{"formula": "Mg2ZrCrN4", "sg": "P2/m", "xc": "PBEsol", "average volume per atom [Å^3/atom]": 10.2}
{"formula": "monoclinic Rb₃KCu₂Sb₂", "sg": "Pm", "case": "[100] axis strained uniaxially by -3.6%", "xc": "r2SCAN", "average volume per atom [Å^3/atom]": 35.2}
{"formula": "Hf2ZrO", "sg": "Cc", "case": "+1% biaxial strain in the (001) plane", "xc": "HISS", "average volume per atom [Å^3/atom]": 17.6}
{"formula": "tetragonal TiFe₂Ga", "sg": "P4/mmm", "xc": "PBEsol", "average volume per atom [Å^3/atom]": 11.9, "expt.": "TiFe2Ga (Fm-3m): volume 12.54 Å³/atom (diffraction)"}
{"formula": "In3NP2", "sg": "P3m1", "case": "+1.6% biaxial strain in the (0001) plane", "xc": "PBEsol", "average volume per atom [Å^3/atom]": 22.4}
{"formula": "tetragonal Zr₂PdCu", "sg": "P4/mmm", "xc": "PBEsol", "average volume per atom [Å^3/atom]": 17.4}
{"formula": "triclinic Sr₂LaRuO₆", "sg": "P1̄", "xc": "HSE06", "average volume per atom [Å^3/atom]": 14.6}
{"formula": "monoclinic Li₂Sn₃GeTe₆", "sg": "C2/m", "xc": "PET-OMAD-S (machine-learned potential)", "average volume per atom [Å^3/atom]": 26.8}
{"formula": "rhombohedral In₆AlAs₇", "sg": "R3m", "xc": "PBEsol", "average volume per atom [Å^3/atom]": 27.4}
{"formula": "O'3-sodium nickel oxide", "sg": "C2/m", "case": "biaxial ε_∥ = +0.75%, (001) plane", "xc": "r2SCAN", "average volume per atom [Å^3/atom]": 9.8, "expt.": "unstrained NaNiO2 (C2/m): volume 9.98 Å³/atom (diffraction)"}
{"formula": "Ca2PdAu3In2", "sg": "P3m1", "case": "at 4 GPa", "xc": "PBEsol+SOC", "average volume per atom [Å^3/atom]": 20.2}
{"formula": "orthorhombic HfTa₂VO₈", "sg": "C222", "xc": "PBEsol", "average volume per atom [Å^3/atom]": 12.8}